crystal, space group, case, method, remark, result, experiment
calcite-type indium(III) borate, R-3c, under biaxial strain of -1% in the (0001) plane, GGA-PBEsol, -, "E_strain 2.259 meV atom⁻¹; average in-plane normal stress (+ tensile, − compressive) -3.220 GPa", -
Sn2Hf3Ge5, R3m, -, GGA-PBEsol, -, cell volume per atom 28.0 Å³ per atom, -
WVS4, -, "freestanding sheet, in the WMoS4 lattice", GGA-PBE, -, mean nearest-neighbour (NN) spacing 2.372 Å; z_max − z_min of the atomic positions 3.053 Å; mean V-site bond distance (CN = 6) 2.366 Å, -
MoGeSi, I4mm, "ε_[001] = +0.75%, uniaxial", DFT-LDA, -, electronic DOS in a window of about ±0.2 eV centered on the Fermi energy 0.136 states/eV per atom, -
Y2HfNb, Pmm2, -, PET-MAD-S 1.6 (machine-learned potential), -, softest optical mode frequency at q = 0 (negative if unstable) 56.64 cm-1, -
SrV4O8, C2/m, -, PBE+U, -, cell parameter a 10.51 Å; unit-cell edge length b 5.915 Å; lattice parameter c 6.975 Å; β (conventional cell) 120.6 deg, -
H2CdO2, P-3m1, -1.5% uniaxial strain along [0001], DFT-LDA, without LO-TO splitting, highest-frequency Γ mode without LO–TO splitting 3545 cm-1, "unstrained H2CdO2 (P-3m1): highest zone-centre phonon = 3607 cm⁻¹ (powder, infrared absorption)"
CoNi2Cu3, Pmmm, "ε_[010] = -3%, uniaxial", MACE-MPA-0 (machine-learned potential), -, cell volume per atom 11.4 Å³ per atom, -
w-boron monoarsenide, -, under biaxial strain of -1% in the (0001) plane, GGA-PBE, -, cell parameter a 3.355 Å; lattice parameter c 5.616 Å; theoretical density 5.200 g/cc; mean nearest-neighbour (NN) spacing 2.064 Å; shortest B nearest-neighbour distance 2.064 Å; distance from B to its farthest first-shell neighbor 2.096 Å, "unstrained BAs (zincblende, F-43m): density = 5.22 g/cm³ (300 K)"
CuBiF4, R-3m, under an applied pressure of 2.5 GPa, r²SCAN, -, relative change in volume ΔV/V_0 -3.161 %, -
PbHfCSn, Pmm2, in the PbVCSn lattice, PBE+D3(BJ), -, mean nearest-neighbour (NN) spacing 2.351 Å; mean Hf-site bond distance (CN = 2) 2.070 Å, -
ScNbN2O, Cmmm, "ε_[010] = -1%, uniaxial", GGA-PBE, without LO-TO splitting, highest-frequency Γ mode without LO–TO splitting 836 cm-1, -
Y2ReO5, P4/n, -, GGA-PBEsol, -, formation energy per atom -2.90 eV per atom, -
Ge2As2Te5, P-3m1, P-3m1 order with 0% unlike pairs, MACE-MPA-0 (machine-learned potential), doubtful: it includes the strain energy of another functional's geometry, formation energy per atom -0.05 eV per atom, -
ordered Al0.75In0.25P, P-43m, under biaxial strain of -0.5% in the (001) plane, GLLB-SC, -, directionally averaged hole effective mass (harmonic mean) 0.393 m₀, -
BiAsSb6Se12, Pm, under biaxial strain of -1% in the (001) plane, PBE+D3(BJ), -, cell parameter a 6.891 Å; unit-cell edge length b 3.965 Å; lattice parameter c 19.01 Å; theoretical density 6.319 g/cc; mean nearest-neighbour (NN) spacing 2.782 Å; shortest Bi nearest-neighbour distance 2.882 Å, -